DFT results

| formula | space group | system | measured | functional | bulk elastic modulus [GPa] |
|---|---|---|---|---|---|
| BiAsSe2Te | R3m, no. 160 | - | - | PBE+D3(BJ) | 43 |
| PbSe (lead monoselenide) | Fm-3m, no. 225 | in the PbS lattice | unstrained PbSe (Fm-3m): bulk modulus 50 GPa | DFT-LDA | 92 |
| AlInO3 | R32, no. 155 | - | - | SevenNet-l3i5 (machine-learned potential) | 189 |
| Ga3PAsSb | Imm2, no. 44 | - | - | PET-MAD-S 1.6 (machine-learned potential) | 62 |
| spinel cadmium indium oxide | Fd-3m, no. 227 | - | - | SevenNet-0+D3(BJ) (machine-learned potential) | 135 |
| rosiaite-type nickel(II) antimonate | - | - | - | r2SCAN+rVV10 | 158 |
| TiZr2NbO8 | C2/m, no. 12 | - | - | MACE-MPA-0 (machine-learned potential) | 191 |
| NbSiC2 | P6_3mc, no. 186 | - | - | PET-MAD-S 1.6 (machine-learned potential) | 196 |
| CoFe2Ni | P-6m2, no. 187 | - | - | MEAM (force field) | 194 |
| Zn2CdO3 | P3m1, no. 156 | - | - | MACE-MPA-0 (machine-learned potential) | 110 |
| BAlNAs | Pmc2_1, no. 26 | - | - | MACE-MPA-0 (machine-learned potential) | 94 |
| AlCu2Co | R3m, no. 160 | - | - | EAM (force field) | 88 |
| GeBi2Sb2Te7 | P-3m1, no. 164 | - | - | rVV10 | 36 |
| Mo2WSi6 | C222, no. 21 | - | - | DFT (PBEsol) | 226 |
| GeZnTe2 | R-3m, no. 166 | - | - | SevenNet-0 (machine-learned potential) | 48 |
| Ga2Sc5N7 | R-3m, no. 166 | - | - | PET-OMat-S (machine-learned potential) | 195 |
| Ag | Fm-3m | - | bulk modulus 101 GPa (fcc, 298 K) | DFT (PBEsol) | 120 |
| NiO (nickelous oxide) | R-3m, no. 166 | - | bulk modulus 173.7 GPa (298 K, Voigt-Reuss-Hill average of measured pseudocubic elastic constants) | DFT (PBEsol) | 224 |
| BeCu2Ni | P4/mmm, no. 123 | - | - | MACE-MPA-0 (machine-learned potential) | 159 |
| HfOS (hafnium oxysulfide) | P2_13, no. 198 | - | - | optB88-vdW | 148 |
| GeSi4C5 | Imm2, no. 44 | - | - | PET-MAD-S 1.6 (machine-learned potential) | 201 |
| ScAlO3 | R3c | - | ScAlO3 (Pnma): bulk modulus 218 GPa (isothermal equation of state from diffraction to 5.2 GPa) | SevenNet-l3i5 (machine-learned potential) | 185 |
| GaNaS2 | I4/mcm, no. 140 | - | - | PET-OMat-S (machine-learned potential) | 31 |
| Cr5FeSe3Te3 | P3m1 | - | - | PET-OMat-S (machine-learned potential) | 57 |
| WNb4Si | P4/mcc, no. 124 | - | - | MACE-MPA-0 (machine-learned potential) | 173 |
| fluorite-type LaH2 | Fm-3m | - | bulk modulus 66.7 GPa (at room temperature, by high-pressure x-ray diffraction) | DFT (PBEsol) | 67 |
| AlB3N3P | Cm | - | - | MACE-MPA-0+D3(BJ) (machine-learned potential) | 93 |
| cubic germanium(II) telluride | Fm-3m, no. 225 | - | GeTe (rhombohedral, R3m): bulk modulus 38.7 GPa (ceramic, 300 K, derived from ultrasonic sound velocities) | DFT (PBEsol) | 57 |
| PbCl2 | P42/mnm | on the lattice of PbBr2 | unstrained PbCl2 (orthorhombic, Pnma): bulk modulus 28.94 GPa (single crystal, 298 K, adiabatic, Hill average from single-crystal elastic constants, Brillouin scattering) | DFT (PBEsol) | 14 |
| MgCdHgS3 | P3m1 | - | - | PET-MAD-S 1.6 (machine-learned potential) | 57 |
| Ba2HfO4 | I4/mmm | - | - | DFT (PBE) | 109 |
| AlCuTi | I4mm, no. 107 | - | - | PET-OMat-S (machine-learned potential) | 123 |